Computed values

Calculations on AgCuF5Rb (C2/c, monoclinic) with r2SCAN+rVV10 yield a mean atomic volume of 14.8 A^3/atom. With r²SCAN, we obtain for AuGaHg2O4 (P2/m, monoclinic) a mean atomic volume of 15.0 A^3/atom. With r²SCAN, we obtain for MoRu2Sb (I4/mmm, tetragonal) (non-spin-polarized) a mean atomic volume of 15.5 A^3/atom. With GGA-PBE, we obtain for AsSTaZr (P3m1, trigonal) a mean atomic volume of 17.7 A^3/atom. With r²SCAN, we obtain for Br3Ca2GdSi (P4/mmm, tetragonal) a mean atomic volume of 29.5 A^3/atom. Calculations on CdLu2O6Ti (R3, rhombohedral) with r²SCAN yield a mean atomic volume of 12.8 A^3/atom. With r²SCAN, we obtain for Sr2InTaO6 (P21/c) a mean atomic volume of 13.4 A^3/atom. As measured, it has a volume of 13.35 Å³/atom (diffraction). Calculations on MnF4 (I41/a) with HSE06 yield a mean atomic volume of 13.2 A^3/atom. With r²SCAN, we obtain for LiTl3F6 (R-3m) a mean atomic volume of 16.0 A^3/atom. Calculations on BaCa2 (P6/mmm, hexagonal) with r²SCAN yield a mean atomic volume of 51.0 A^3/atom. With r2SCAN+rVV10, we obtain for C6CdCs2FeN6 (Fm-3m, cubic) a mean atomic volume of 18.9 A^3/atom. Calculations on La3PtSi6 (Cmcm, orthorhombic) with r²SCAN yield a mean atomic volume of 20.9 A^3/atom. Calculations on ZrB2 (zirconium diboride) (Pm-3m, cubic) with r²SCAN yield a mean atomic volume of 11.2 A^3/atom. In experiments on ZrB2 (P6/mmm), the volume is 10.18 Å³/atom (diffraction). With r²SCAN, we obtain for IrLiS2 (P-3m1, trigonal) a mean atomic volume of 15.9 A^3/atom. Calculations on ZnHfF6 (P312) with r²SCAN yield a mean atomic volume of 13.3 A^3/atom. Calculations on PaRbSe3 (Pm-3m, cubic) with r2SCAN+rVV10 yield a mean atomic volume of 32.8 A^3/atom. Calculations on spinel CdFe2O4 (Fd-3m) with GGA-PBE yield a mean atomic volume of 12.1 A^3/atom. Calculations on LiBC (P-6m2) with GGA-PBE yield a mean atomic volume of 7.7 A^3/atom. Calculations on Eu2H2ICl (P4mm) with r²SCAN yield a mean atomic volume of 22.1 A^3/atom. With r2SCAN+U, we obtain for CoF18Fe5Li3 (P321, trigonal) a mean atomic volume of 11.3 A^3/atom. Calculations on Mn3N2 (manganese(II) nitride) (I4/mmm, tetragonal) with GGA-PBE yield a mean atomic volume of 9.8 A^3/atom. Calculations on CsF36Na11Th6 (R3, rhombohedral) with r²SCAN yield a mean atomic volume of 14.2 A^3/atom. Calculations on Tl7Fe2F11 (Amm2) with r2SCAN+U yield a mean atomic volume of 18.5 A^3/atom. With r2SCAN+rVV10, we obtain for Ba2TeSe3 (P1) a mean atomic volume of 34.9 A^3/atom.